{"formula": "Ba2OTe", "sg": "P4/nmm", "xc": "HSE", "calculated min. direct gap [eV]": 2.61, "measured": "optical gap = 2.93 eV (for light polarised perpendicular to c, at an unstated temperature, by optical absorption, on a thin flake of a single crystal)"}
{"formula": "intermetallic Mn4FeIr", "sg": "P4/mmm", "xc": "r²SCAN", "largest atom-resolved magnetic moment [μ_B]": 3.70, "Js [T]": 0.19, "abs(P(EF)) [%]": 55, "ferromagnetic stabilization energy relative to the lowest competing magnetic order [meV per magnetic atom]": -190}
{"formula": "barium silver antimonide BaAgSb2", "sg": "P4/nmm", "xc": "r²SCAN", "crystallographic density Dx [g/cm³]": 6.51, "signed distance to the hull of all other phases (positive above) [meV per atom]": 88, "cohesive energy per atom [eV per atom]": 3.12, "density of states at the Fermi level [per eV per atom]": 0.77}
{"formula": "thallium aluminum titanium oxide TlAlTi2O6", "sg": "Cm", "xc": "r²SCAN+rVV10", "bulk modulus B [GPa]": 78}
{"formula": "strontium calcium zinc silicide SrCaZn2Si2", "sg": "P-3m1", "case": "spin-restricted", "xc": "r²SCAN", "bulk modulus B [GPa]": 58}
{"formula": "NaGdTe2", "sg": "R-3m", "xc": "r²SCAN+rVV10", "largest atom-resolved magnetic moment [μ_B]": 7.03, "Js [T]": 0.00, "ferromagnetic stabilization energy relative to the lowest competing magnetic order [meV per magnetic atom]": -1}
{"formula": "intermetallic UCoGa", "sg": "P-62m", "xc": "r²SCAN", "largest atom-resolved magnetic moment [μ_B]": 1.81, "Js [T]": 0.37, "abs(P(EF)) [%]": 6, "measured": "saturation moment per atom = 0.2167 μB (spontaneous magnetization)"}
{"formula": "TlBi2O4Br", "sg": "P4/mmm", "xc": "HSE", "calculated min. direct gap [eV]": 3.04}
{"formula": "karrooite (MgTi2O5)", "sg": "Cmcm", "xc": "r²SCANh", "net spin moment [Bohr magnetons per atom]": 0.0}
{"formula": "Ca2Al2(B2O5)(BO3)2", "sg": "P-1", "case": "start: r²SCAN", "xc": "G0W0 from r²SCAN", "lowest direct QP gap from one-shot GW starting from r2SCAN [eV]": 8.88, "smallest vertical gap minus band gap by single-shot GW on r2SCAN orbitals [eV]": 0.19}
{"formula": "WCl3 (tungsten trichloride)", "sg": "Immm", "xc": "r²SCAN+U+rVV10", "largest atom-resolved magnetic moment [μ_B]": 1.87, "Js [T]": 0.00, "ferromagnetic stabilization energy relative to the lowest competing magnetic order [meV per magnetic atom]": -87.8}
{"formula": "simple hexagonal graphite (carbon)", "xc": "r²SCAN+D3", "formation energy [eV per atom]": 0.0, "measured": "C (diamond, Fd-3m): formation enthalpy = 1.88 kJ/mol (298 K, relative to graphite)"}
{"formula": "barium vanadium antimonide BaV2Sb2", "sg": "I4/mmm", "xc": "r²SCAN+rVV10", "net spin moment [Bohr magnetons per atom]": 1.2}
{"formula": "Ba3Sn2O5(OH)4", "sg": "C2", "xc": "r²SCAN+rVV10", "crystallographic density Dx [g/cm³]": 6.09, "signed distance to the hull of all other phases (positive above) [meV per atom]": 70, "cohesive energy per atom [eV per atom]": 4.79}
{"formula": "yttrium titanium silicide YTiSi", "sg": "P4/nmm", "xc": "r²SCAN", "crystallographic density Dx [g/cm³]": 4.41, "signed distance to the hull of all other phases (positive above) [meV per atom]": -35, "cohesive energy per atom [eV per atom]": 5.23}
{"formula": "Ba2CoO3(O2)", "sg": "Cmcm", "xc": "r²SCAN+U", "crystallographic density Dx [g/cm³]": 5.73, "signed distance to the hull of all other phases (positive above) [meV per atom]": 25, "density of states at the Fermi level [per eV per atom]": 0.38}
{"formula": "Pb5S4Br2", "sg": "C2/m", "xc": "r²SCAN+rVV10", "average volume per atom [Å3/atom]": 29}
{"formula": "La3GeN", "sg": "P4/mmm", "xc": "r²SCAN", "crystallographic density Dx [g/cm³]": 6.78, "cohesive energy per atom [eV per atom]": 5.06, "density of states at the Fermi level [per eV per atom]": 0.477}
{"formula": "Sr2CrCl6", "sg": "C2/m", "xc": "r²SCAN+rVV10", "net spin moment [Bohr magnetons per atom]": 0.0}
{"formula": "potassium zinc manganese fluoride K2ZnMnF6", "sg": "P4/mmm", "xc": "r²SCAN+U", "crystallographic density Dx [g/cm³]": 3.70, "signed distance to the hull of all other phases (positive above) [meV per atom]": 3}
{"formula": "rubidium zinc antimonide RbZn3Sb3", "sg": "Fmmm", "xc": "r²SCAN+rVV10", "formation energy [eV per atom]": -0.2}
{"formula": "cesium lanthanum telluride CsLaTe2", "sg": "R-3m", "xc": "r²SCAN", "average volume per atom [Å3/atom]": 44}
{"formula": "barium mercury tin telluride BaHgSnTe4", "sg": "I-4", "xc": "r²SCAN", "formation energy [eV per atom]": -0.7}
{"formula": "elpasolite cesium lanthanum lithium bromide", "xc": "HSE", "average volume per atom [Å3/atom]": 37}